Computed values

Formula, Symmetry, System, Method, Remark, Volume [Å^3/atom], observed
4Ha-TaSe2, -, -, r2SCAN+D3(BJ), -, 22, TaSe2 (P63/mmc): volume 21.58 Å³/atom (diffraction)
Ag2GeS3, Imm2, -, SevenNet-l3i5 (machine-learned potential), -, 23, Ag2GeS3 (Cmc21): volume 22.06 Å³/atom (diffraction)
C6H5ClN2O2, Pc, -, rVV10, -, 11, "volume 11.31 Å³/atom (293 K, diffraction)"
Sr4ZnCdO6, C2/m, -, hybrid DFT (HSE06), -, 16, -
KPF6, R-3, -, hybrid DFT (HSE06), -, 14, KPF6 (Pa-3): volume 14.32 Å³/atom (diffraction)
Pb4SnS2Se3, R-3m, -, DFT (r2SCAN), -, 28, -
BaAlSiF, P4/nmm, -, DFT (PBEsol), -, 21, -
A15 Nb3Si, Pm-3n, -2.25% biaxial strain in the (001) plane, DFT (r2SCAN), -, 16, unstrained Nb3Si (Pm-3m): volume 18.79 Å³/atom (diffraction)
Hf2ZrTi3Ge2Si, Amm2, -, DFT (r2SCAN), -, 18, -
Au4NiCd, P4/mmm, -, MACE-MPA-0 (machine-learned potential), -, 17, -
KAc2OsSe6, Fm-3m, -, DFT (r2SCAN), -, 28, -
AlAuB4, P6/mmm, -, MACE-MPA-0 (machine-learned potential), -, 9, -
Ti2Pt2SiGe, P21/m, at 8 GPa, DFT (PBEsol), -, 14, -
Sr5Ag, P4/mmm, -, DFT (r2SCAN), -, 47, -
pilsenite (Bi4Te3), -, -, DFT (PBEsol), -, 34, volume 34.22 Å³/atom (diffraction)
Cu3Ga2Sn, Amm2, -, PET-OMAD-S (machine-learned potential), -, 15, -
karelianite (V2O3), -, +2% uniaxial strain along [11-20], DFT (PBEsol), doubtful, 9, unstrained V2O3 (R-3c): volume 9.88 Å³/atom (diffraction)
CaPdSe2O6, C2/c, -, DFT (r2SCAN), -, 15, -
C2H6Cl5SeTa, Cmc21, -2% biaxial strain in the (001) plane, PET-OMat-S+D3(BJ) (machine-learned potential), -, 17, -
Ba2CaNbS6, C2/m, -, DFT (r2SCAN), -, 26, -
Si2H8N2, P21/c, at 2 GPa, rVV10, -, 9, -
CuAuLi8, I41/a, -, DFT (PBEsol), -, 16, -
W4Ru3Ir, Fmm2, -, DFT (PBEsol), -, 15, -
Ba2LuBiAu2Te6, C2/m, -, DFT (PBEsol), -, 31, -
SrMg2Hg6, Immm, -, PET-OMAD-S (machine-learned potential), doubtful: it relaxed to a cell whose proportions differ from the given one's by over 8%, 24, -
B5AlN4P2, R3, -, MACE-MPA-0 (machine-learned potential), -, 9, -
In4Ga2AlAs7, C2, +0.8% biaxial strain in the (001) plane, DFT (PBEsol), -, 26, -
TaZrAl4, F-43m, -, vdW-DF2, -, 17, -
CdAlPS, R3m, -, hybrid DFT (HSE06), -, 23, -
ScCu2Zn, P4/mmm, P4/mmm order with 33% unlike pairs, DFT (PBEsol), -, 14, -
RuCo6Ni, P4/mmm, -, DFT (r2SCAN), -, 11, -
Sr3PtIn3Sn2, P-62m, -0.5% uniaxial strain along [0001], PET-OMat-S (machine-learned potential), -, 29, -